Simulation summary

| Formula | System | Functional | c-axis lattice parameter [Å] | Theoretical density [g/cm³] | Mean distance to the closest neighbouring atom [Å] | Minimum distance from O to its nearest neighbors [Å] | Distance from oxygen to the furthest atom in its first coordination sphere [Å] | out-of-plane strain normal to (100) [%] | experimental value |
|---|---|---|---|---|---|---|---|---|---|
| anti-Ruddlesden–Popper Ba₄As₂O | +2.4% biaxial strain parallel to (100) | PBEsol | 17.54 | 5.030 | 2.932 | 2.550 | 2.638 | -0.998 | unstrained Ba4As2O (I4/mmm): c = 17.336 Å |